First-principles data

DFT (PBE) predicts that WMoCo6 (#187) (P = 20 GPa) has a lattice parameter a of 4.993 Å, a c lattice constant of 4.003 Å, a crystallographic density D_x of 12.17 g cm⁻³, an average nearest-neighbor distance ⟨d_NN⟩ of 2.440 Å, a minimum first-shell coordination distance d_min of W of 2.494 Å and a longest W bond length in the first coordination shell of 2.497 Å.
DFT (PBE) predicts that CdZnS2 (P3m1) (-3% biaxial strain in the (11-20) plane) has a theoretical energy band gap of 1.48 eV.
rev-vdW-DF2 predicts that TaNbO2S2 (#8) has a DOS near E_F (about ±0.2 eV) of 0.434 states/eV per atom.
r2SCAN meta-GGA gives a 2D form of BiSbI6 (uniaxially strained by -2% along a shortest lattice vector) a conduction band minimum below the vacuum level of 3.96 eV.
DFT (PBE) gives Si9Ge3N16 (#1) (-0.5% biaxial strain parallel to (100)) a longest N bond length in the first coordination shell of 1.864 Å and a perpendicular strain ε_⊥ along the (100) normal of 0.292 %.
rev-vdW-DF2 predicts that PbZnSSe (#186) has an E_f of -0.57 eV/atom.
AM05 gives GaAl5As6 (#8) (uniaxial [100] strain of -1%) a theoretical minimum direct energy gap of 1.075 eV.
DFT (PBE) predicts that LuAuGe (#186) (uniaxial ε_[0001] = +1%, ε_⊥ = 0) has an average nearest-neighbor distance ⟨d_NN⟩ of 2.755 Å, a minimum first-shell coordination distance d_min of Lu of 2.952 Å and a longest Lu bond length in the first coordination shell of 3.621 Å.
Stillinger-Weber (force field) gives CdHgZn2Se4 (#156) an isotropic shear modulus μ (Hill approximation) of 26.54 GPa, a VRH Young's modulus of 69.35 GPa, an elastic stiffness constant C11 of 106.3 GPa, an elastic stiffness constant C12 of 45.22 GPa, an elastic stiffness constant C13 of 36.84 GPa and an elastic stiffness constant C33 of 90.70 GPa.
DFT (PBE) predicts that WMo3S8 (#187) (keeping the WMo3Se8 lattice) has an electron effective mass m* of 0.59 m_0.
CHGNet 0.3.0 (machine-learned potential) predicts that HfTi2VO8 (#47) (uniaxial [001] strain of -2%) has an energy relative to the unstrained structure of 4.739 meV atom⁻¹ and a uniaxial stress σ (positive in tension) of -6.915 GPa.
MACE-MPA-0 (machine-learned potential) gives PdNi2ZnSb4 (#10) (-3% biaxial strain parallel to (100)) a V/N of 19.2 Å^3/atom.
HSE06@PBE predicts that a 2D form of ZrPtS2Se2 (uniaxial ΔL/L_0 = +3% along the in-plane direction orthogonal to a shortest lattice vector) has a theoretical energy band gap of 1.21 eV.
DFT (PBE) gives Ba2HfReO6 (#123) (+3.38% [110]/[001] shear strain) an average nearest-neighbor distance ⟨d_NN⟩ of 2.216 Å, a minimum first-shell coordination distance d_min of O of 2.054 Å and a longest O bond length in the first coordination shell of 2.122 Å.
In the lab, unstrained PtS2 (P-3m1) shows a volume of 18.26 Å³/atom (diffraction). PBE+D3(BJ) predicts that PtS2 (P-3m1) (+0.8% biaxial strain in the (0001) plane) has a V/N of 17.3 Å^3/atom.
DFT (PBE) gives ZrCoGe2Si2 (#160) (keeping the TiCoGe2Si2 lattice) a theoretical energy band gap of 0.00 eV.
vdW-DF-C09 predicts that Nb2S3Se (#156) (P3m1 ordering, 20% unlike pairs) (remark: doubtful) has a DOS near E_F (about ±0.4 eV) of 0.692 states/eV per atom.
Measurements on SnO2 (P42/mnm) find a shear modulus of 98 GPa (polycrystal, ultrasonic) and a Young's modulus of 230 GPa (typical, dense ceramic). DFT (PBE) predicts that SnO2 (P3221) has an isotropic shear modulus μ (Hill approximation) of 4.83 GPa, a VRH Young's modulus of 13.21 GPa, an elastic stiffness constant C11 of 20.26 GPa, an elastic stiffness constant C12 of 14.13 GPa and an elastic stiffness constant C13 of 10.50 GPa.
r2SCAN meta-GGA gives SnSi4CGe4 (#160) a V/N of 20.4 Å^3/atom.
PBE+D3 gives a 2D form of H2ZnO2 (biaxial in-plane strain ε = +2%) a lowest ω_opt(Γ) (< 0 if imaginary) of 200.5 cm^-1.
GFN1-xTB (tight binding) predicts that CdZnGa4O8 (#216) has a longitudinal acoustic velocity (polycrystalline average) of 4.676 km/s, a speed of sound (shear waves, polycrystal) of 2.281 km/s and a Debye temperature (elastic) of 334.3 K.
WC predicts that Ag3Au2InSn2 (#6) (uniaxial ε_[001] = -2.4%, ε_⊥ = 0) has a theoretical energy band gap of 0.00 eV.
MACE-MPA-0 (machine-learned potential) gives Cu4In3AlO8 (#10) an E_f of -1.46 eV/atom.
HSE06 hybrid DFT predicts that NaYF4 (#166) has a theoretical energy band gap of 8.84 eV.
r2SCAN meta-GGA gives BaSr2Hf3O9 (#123) (remark: doubtful) a hole effective mass (harmonic mean over directions) of 1.468 m_0.
rev-vdW-DF2 gives WPH (#187) (keeping the WPF lattice) a DOS near E_F (about ±0.2 eV) of 0.620 states/eV per atom.
DFT (PBE) predicts that SnSi (#51) has a lattice parameter a of 4.211 Å, a b-axis lattice constant of 4.295 Å, a c lattice constant of 6.124 Å, a crystallographic density D_x of 4.401 g cm⁻³ and an average nearest-neighbor distance ⟨d_NN⟩ of 2.542 Å.
MACE-MPA-0 (machine-learned potential) gives ZrGeO4 (#14) a lowest ω_opt(Γ) (< 0 if imaginary) of 61.64 cm^-1.
revTPSS predicts that zinc-blende InSb (F-43m) (-1.5% biaxial strain in the (001) plane) has an energy relative to the unstrained structure of 3.411 meV atom⁻¹ and a ⟨σ_∥⟩ (tension positive) of -0.877 GPa.
MACE-MPA-0 (machine-learned potential) predicts that LiNaCl2 (R-3m) (at 9 GPa) has a V/N of 16.5 Å^3/atom.
DFT-LDA predicts that Co2BeGa (#225) (remark: doubtful) has a DOS near E_F (about ±0.2 eV) of 0.502 states/eV per atom.
PBE+D3(BJ) predicts that NbWO4 (#187) (+0.5% biaxial strain parallel to (0001)) has a DOS near E_F (about ±0.2 eV) of 0.433 states/eV per atom, an energy relative to the unstrained structure of 1.111 meV atom⁻¹ and a ⟨σ_∥⟩ (tension positive) of 3.034 GPa.